Simulation summary

crystal & symmetry & system & method & remark & result & lab value \\
\hline
Ga$_2$MnO$_2$S$_2$ & C2 & - & r2SCAN+SOC & not the ground state & magnetic moment 0.71 μB per atom & - \\
GePtSe$_2$Te$_2$ & P$\bar{1}$ & - & r2SCAN+rVV10 & doubtful: it relaxed to a cell whose proportions differ from the given one's by over 8% & density of states within about 0.4 eV of the Fermi level 0.220 states/eV per atom; shear modulus (Hill average) 20.52 GPa; Young's modulus (Hill average) 51.45 GPa; highest zone-centre vibration of the computed cell 220.2 cm⁻¹; energy of mixing from PtSeTe and GeSeTe in the P21/m structure -4.197 meV/atom; Poisson's ratio (Hill average) 0.254 & - \\
Mo$_2$O$_8$W & P$\bar{3}$m1 & - & r2SCAN+rVV10 & - & volume 15.1 Å³ per atom & - \\
K$_4$NbO$_{12}$Ta$_3$ & Im$\bar{3}$m & - & SevenNet-0 (machine-learned potential) & - & formation energy -2.64 eV per atom & - \\
Cd$_2$N$_2$S$_3$Se$_3$ & P1 & - & vdW-DF-cx & doubtful: it includes the strain energy of another functional's geometry & formation energy 0.06 eV per atom & - \\
Au$_2$CuPt$_3$ & P$\bar{3}$m1 & - & DFT (PBEsol) & - & formation energy -0.03 eV per atom & - \\
GeS$_4$Si$_3$V$_4$ & I$\bar{4}$2m & - & TM & doubtful: it includes the strain energy of another functional's geometry & formation energy -0.63 eV per atom & - \\
CrNa$_2$S$_4$Ti & P2/m & - & DFT (r2SCAN) & - & calculated band gap 0.00 eV & - \\
AlN$_2$Sc & P4/nmm & at 4.5 GPa & SOGGA & - & volume 9.7 Å³ per atom & - \\
IrRh & P4/mmm & - & optB86b-vdW & - & resistivity times mean free path, ρλ (in the basal plane) 3.626 10⁻¹⁶ Ω m²; resistivity times mean free path, ρλ (along c) 3.846 10⁻¹⁶ Ω m² & - \\
O$_6$Pt$_3$Sr & Cmmm & - & DFT (PBEsol) & - & density of states within about 0.2 eV of the Fermi level 0.178 states/eV per atom; shear modulus (Hill average) 58.32 GPa; Young's modulus (Hill average) 159.3 GPa; Poisson's ratio (Hill average) 0.366; longitudinal speed of sound in a polycrystal 5.151 km/s; transverse speed of sound in a polycrystal 2.369 km/s & - \\
BaAg2Ge2 & I4/mmm & - & hybrid DFT (HSE06) & - & lowest optical phonon at the zone centre (negative if imaginary) 53.55 cm⁻¹ & - \\
MgS$_4$Zn$_3$ & P3m1 & same cell size and shape as MgCd$_3$S$_4$ & hybrid DFT (HSE06) & - & calculated band gap 2.64 eV & Zn0.75Mg0.25S (alloy, P63mc): band gap = 3.95 eV (film, 300 K, optical transmission) \\
mohite (Cu$_2$S$_3$Sn) & - & - & DFT (PBEsol) & - & lowest optical phonon at the zone centre (negative if imaginary) 55.25 cm⁻¹ & - \\
Nb$_2$O$_7$Sr$_2$ & C2/m & - & DFT (r2SCAN) & doubtful & electron effective mass 2.19 electron masses & - \\
LaNiTi$_2$ & P4/mmm & - & BEEF-vdW & without LO-TO splitting & highest zone-center phonon 226 cm⁻¹ & - \\
C$_5$NbSi$_3$Ta & P3m1 & at 3 GPa & PBEsol+DMFT & - & largest lasting moment of a d shell in the paramagnet 0.093 μB; largest instantaneous moment of a d shell 1.626 μB; mass enhancement of the quasiparticles 1.025 & - \\
BCo & P6$_3$/mmc & - & DFT (r2SCAN) & - & resistivity times mean free path, ρλ (in the basal plane) 19.92 10⁻¹⁶ Ω m²; resistivity times mean free path, ρλ (along c) 10.01 10⁻¹⁶ Ω m² & - \\
AuMnS2 & R-3m & - & DFT (PBEsol) & - & density 7.969 g/cm³; mean distance to the nearest neighbour 2.282 Å; lattice constant a 3.253 Å; lattice constant c 21.55 Å; mean distance from the Mn site to its 6 nearest neighbours 2.272 Å & - \\
Al$_2$B$_2$CaO$_7$ & R32 & at 2 GPa & EV93 & - & calculated smallest direct gap 5.429 eV & - \\
AgBaGeZn$_2$ & I4mm & - & DFT (PBEsol) & without LO-TO splitting & highest zone-center phonon 180 cm⁻¹ & - \\
Al$_2$Y & P6/mmm & - & hybrid DFT (HSE06) & - & calculated band gap 0.00 eV & Al2Y (Fd-3m): band gap = 0 eV (a metal, no gap) \\
Li$_2$O$_3$Sn & Cmmm & uniaxial [100] strain of +2.4% & DFT (PBEsol) & - & volume 10.5 Å³ per atom & - \\
Ga$_2$Se$_2$Te & I4$_1$md & uniaxial [001] strain of -1% & r2SCAN+SOC & - & volume 29.0 Å³ per atom & unstrained Ga2Se2Te (I41md): volume = 28.26 Å³/atom (diffraction) \\